{"compound": "Hf3ZrC3N", "space_group": "Pmmm, orthorhombic", "method": "DFT-r2SCAN", "volume [Å³/atom]": 12.4}
{"compound": "MnFeNi2", "space_group": "Pmmm, orthorhombic", "method": "SevenNet-l3i5 (machine-learned potential)", "volume [Å³/atom]": 11.3}
{"compound": "NaNbN2", "space_group": "R-3m, rhombohedral", "method": "PW91", "computed smallest direct gap [eV]": 1.335}
{"compound": "HfZrSi2O8", "space_group": "P2, monoclinic", "system": "lattice parameters set to HfTiSi2O8 values", "method": "PBE0", "computed smallest direct gap [eV]": 6.640}
{"compound": "NbAs (niobium arsenide)", "space_group": "I41md, tetragonal", "method": "optB88-vdW", "elastic constant C44 [GPa]": 73.98, "Poisson's ratio (Hill average)": 0.284, "longitudinal speed of sound in a polycrystal [km/s]": 6.011, "transverse speed of sound in a polycrystal [km/s]": 3.304, "elastic Debye temperature [K]": 418.1, "experimental value": "Debye temperature = 450 K (Weyl semimetal phase, single crystal, calorimetric, thermal relaxation calorimetry)"}
{"compound": "tetragonal lead titanate", "system": "uniaxial strain ε = +1.5% along [110]", "method": "DFT-PBE", "mean transverse strain [%]": -0.796}
{"compound": "W2CoPt", "space_group": "Pmm2, orthorhombic", "system": "at 8 GPa", "method": "DFT-r2SCAN", "longest distance from Co to its first shell of neighbours [Å]": 2.780, "change in volume [%]": -2.421}
{"compound": "PtNiGe2", "space_group": "Pmc21, orthorhombic", "method": "DFT-PBE", "formation energy [eV/atom]": -0.39}
{"compound": "SiSn", "space_group": "Fm-3m, cubic", "system": "+0.75% (001) biaxial strain", "method": "MACE-MPA-0 (machine-learned potential)", "lowest optical phonon at the zone centre (negative if imaginary) [cm⁻¹]": 159.4}
{"compound": "cubic SrTiO3", "space_group": "Pm-3m", "method": "r²SCANh", "computed smallest direct gap [eV]": 3.306, "experimental value": "smallest direct gap = 3.75 eV (cubic perovskite)"}
{"compound": "Mn2SeTe", "space_group": "P-6m2, hexagonal", "system": "+1.6% equibiaxial strain in (0001), other strain components zero", "method": "rev-vdW-DF2", "remark": "doubtful", "density of states within about 0.2 eV of the Fermi level [states/eV per atom]": 0.089}
{"compound": "EuPtIn", "space_group": "Pnma, orthorhombic", "method": "PBE+U", "net magnetic moment [μB/atom]": 2.37}
{"compound": "RuPd", "space_group": "R-3m, rhombohedral", "method": "DFT-r2SCAN", "formation energy [eV/atom]": 0.24}
{"compound": "trigonal tellurium", "space_group": "P3121, trigonal", "system": "-0.75% (11-20) biaxial strain", "method": "PET-MAD-S 1.6+D3(BJ) (machine-learned potential)", "lowest optical phonon at the zone centre (negative if imaginary) [cm⁻¹]": 87.23}
{"compound": "BaZrO2I2", "space_group": "P4mm, tetragonal", "method": "PBE+D3(BJ)", "remark": "without LO-TO splitting", "highest zone-center phonon frequency [cm-1]": 473}
{"compound": "Ge5SiN8", "space_group": "Pm, monoclinic", "method": "PET-MAD-S 1.6 (machine-learned potential)", "formation energy [eV/atom]": -0.37}